According to PET-MAD-S 1.6 (machine-learned potential), ordered W$_{0.5}$Mo$_{0.5}$N in P3m1, No. 156 (biaxial ε$_{∥}$ = +1%, (10-10) plane) has an energy relative to the unstrained cell of 3.283 meV/atom and a mean in-plane stress, positive in tension of 4.620 GPa.
According to DFT (LDA), GeZn$_{3}$O$_{4}$ in P3m1, No. 156 has a hole mass (harmonic mean over directions) of 2.176 m_e.
At the PW91 level, HfZrO4 in P21/c (remark: doubtful: it includes the strain energy of another functional's geometry) shows an energy of formation of -3.57 eV/atom.
At the DFT-r2SCAN level, LiMnF$_{3}$ in R-3, No. 148 (biaxial ε$_{∥}$ = -1%, (11-20) plane) shows a lattice constant c of 13.74 Å, a density of 3.646 g/cm³, a mean distance to the nearest neighbour of 1.983 Å, a shortest distance from Li to its first shell of neighbours of 1.960 Å, a longest distance from Li to its first shell of neighbours of 2.142 Å and a strain normal to the (11-20) plane of 1.016 %.
According to DFT-PBEsol, ScAlGaN$_{3}$ in P3m1, No. 156 has a bulk modulus of 231 GPa.
According to MACE-MPA-0 (machine-learned potential), Bi2MnAlO6 in R3 has a lowest optical phonon at the zone centre (negative if imaginary) of -235.7 cm⁻¹.
At the DFT-r2SCAN level, rubidium hydroxide (RbOH) in Cmcm, No. 63 (+4.5% [010]/[001] shear strain) shows a mean distance to the nearest neighbour of 1.553 Å, a shortest distance from Rb to its first shell of neighbours of 2.734 Å and a longest distance from Rb to its first shell of neighbours of 3.206 Å.
At the DFT-PBE level, Mn$_{4}$AuZn$_{3}$ in P4/mmm, No. 123 (+0.5% [100] uniaxial strain) shows a lattice constant c of 12.15 Å, a density of 8.756 g/cm³, a mean distance to the nearest neighbour of 2.646 Å, a shortest distance from Mn to its first shell of neighbours of 2.619 Å, a longest distance from Mn to its first shell of neighbours of 3.356 Å and a mean transverse strain of -0.231 %.
At the revPBE level, Sn2HgSeTe2 in P-3m1 (-1.5% biaxial strain in the (0001) plane) shows a density of states within about 0.2 eV of the Fermi level of 0.430 states/eV per atom.
At the DFT (LDA) level, Mo$_{2}$CrN$_{3}$ in Cmc2$_{1}$, No. 36 (biaxial ε$_{∥}$ = +2.4%, (001) plane) shows a density of states within about 0.4 eV of the Fermi level of 0.645 states/eV per atom.
At the SevenNet-0 (machine-learned potential) level, Ga8P3As2Sb3 in Pm (+2.4% biaxial strain in the (100) plane) shows an energy relative to the unstrained cell of 7.740 meV/atom and a mean in-plane stress, positive in tension of 2.055 GPa.
At the DFT-r2SCAN level, Zr2WMo3N6 in P3m1 (+2% biaxial strain in the (11-20) plane) shows a strain normal to the (11-20) plane of -1.382 %.
According to PW91, a sheet of WReS2Se2 (remark: doubtful) has an ionization energy of 4.19 eV.
According to DFT-PBE, Pb$_{4}$Sn$_{3}$Te$_{7}$ in C2/m, No. 12 (+2% [100] uniaxial strain) has a mean electron mass of 0.13 m_e.
According to DFT-PBE, PbZrO$_{2}$Se in P4mm, No. 99 (biaxial ε$_{∥}$ = +1%, (100) plane) has a hole mass (harmonic mean over directions) of 0.646 m_e, an energy relative to the unstrained cell of 1.647 meV/atom and a mean in-plane stress, positive in tension of 1.361 GPa.
According to PBE+D3(BJ), Zn$_{2}$NI in P3m1, No. 156 has a volume of 19.5 Å³/atom.
According to HSE06@PBE, ordered Ge$_{1.5}$Si$_{1.5}$N$_{4}$ in P-6, No. 174 (biaxial ε$_{∥}$ = +0.5%, (0001) plane) has a computed smallest direct gap of 4.391 eV.
According to Tersoff (force field), Si$_{3}$C in R3m, No. 160 (-3% [0001] uniaxial strain) has a volume of 14.4 Å³/atom.
According to DFT (LDA), gallium arsenide (GaAs) in P6$_{3}$/mmc, No. 194 has a density of states within about 0.2 eV of the Fermi level of 0.431 states/eV per atom and a mean Fermi velocity of 8.620 10⁵ m/s.
At the DFT-PBE level, Sr$_{2}$ZrTiO$_{6}$ in P4/mmm, No. 123 shows a density of 5.073 g/cm³, a mean distance to the nearest neighbour of 2.155 Å, a lattice constant a of 4.076 Å, a lattice constant c of 8.083 Å and a mean distance from the Sr site to its 12 nearest neighbours of 2.875 Å.
At the DFT-PBE level, Li$_{2}$Au$_{3}$Cl$_{6}$ in C2/m, No. 12 (under 4.5 GPa pressure) (remark: doubtful) shows a density of states within about 0.4 eV of the Fermi level of 0.333 states/eV per atom.
According to PET-OMat-S (machine-learned potential), ceria (CeO2) in Fm-3m has a bulk modulus of 174 GPa. When it is measured, the bulk modulus is 204 GPa (fluorite, 300 K).
According to LAK, PbGeSiO$_{6}$ in P2, No. 3 (remark: doubtful: it includes the strain energy of another functional's geometry) has an energy of formation of -1.75 eV/atom.
According to DFT-r2SCAN, B2 W$_{0.5}$Mo$_{0.5}$ (-1.5% [111] uniaxial strain) has a volume of 15.6 Å³/atom.